C6H4IN3 (P21/c): theory against experiment

Volume
- expt.: 12.13 Å³/atom (120 K, diffraction)
- calculated, r2SCAN+rVV10: 11.71 Å³/atom